RbV3S2O14H6 jarosite was studied in r2SCAN+U (remark: the magnetic order is undecided), where its net magnetic moment μ equals 0.23 μB per atom.
Within DFT-r2SCAN, AgKO2 (space group Cmcm) is found to have a net magnetic moment μ of 0.00 μB per atom.
Within DFT-PBE, MnFeCo2As2 (space group P21/m) is found to have a ΔH_f of -0.19 eV atom⁻¹.
Within G0W0 with the Bethe-Salpeter equation (from r2SCAN), YBS3 (space group Pna21) is found to have an energy of the lowest-lying direct excitonic state at the G₀W₀+BSE level of 3.27 eV and a computed exciton binding energy included in the optical gap of 0.52 eV.
S2Br2 (space group Aea2) was studied in DFT-HSE06, where its computed electronic band gap equals 2.97 eV.
NaLiMgSn (space group F-43m) was studied in DFT-r2SCAN, where its net magnetic moment μ equals 0.00 μB per atom.
Within DFT-r2SCAN, ReLi2O4 (space group I41md) is found to have a computed electronic band gap of 0.43 eV.
La2TlRb3O4 (space group R-3m) (no spin) was studied in DFT-r2SCAN, where its shear elastic modulus equals 23 GPa and its modulus of elasticity equals 60 GPa.
RhMn3 (space group Cmcm) was studied in DFT-r2SCAN, where its D_calc equals 7.85 g/cm^3, its cohesive energy E_c equals 4.09 eV atom⁻¹ and its DOS at E_F equals 0.41 per eV per atom.
Experiment gives VLi2SiO5 (P4/nmm) a volume of 9.98 Å³/atom (293 K, diffraction). Within r2SCAN+U, natisite-type VLi2SiO5 is found to have a volume per atom of 9.9 Å³ per atom.
Within PBEsol+U, NiCa2SbO6 (space group P-1) is found to have an ε_s of 21.8.
Cd2K11Sb5 (space group P-1) was studied in r2SCAN+rVV10, where its D_calc equals 3.08 g/cm^3, its formation energy ΔE_cp relative to the most competing phases equals -29 meV atom⁻¹ and its cohesive energy E_c equals 2.06 eV atom⁻¹.
Within DFT-PBE, AlLuB2O6 (space group C2/c) is found to have a D_calc of 6.11 g/cm^3, a formation energy ΔE_cp relative to the most competing phases of 46 meV atom⁻¹ and a cohesive energy E_c of 6.72 eV atom⁻¹.
Ta5GeB2 (space group I4/mcm) was studied in DFT-r2SCAN, where its D_calc equals 14.64 g/cm^3, its formation energy ΔE_cp relative to the most competing phases equals -52 meV atom⁻¹, its cohesive energy E_c equals 7.66 eV atom⁻¹ and its DOS at E_F equals 0.30 per eV per atom.
Within DFT-r2SCAN, emplectite CuBiS2 is found to have a shear elastic modulus of 26 GPa and a modulus of elasticity of 67 GPa.
RuMo2Se4 (space group P1) was studied in DFT-r2SCAN, where its net magnetic moment μ equals 0.00 μB per atom.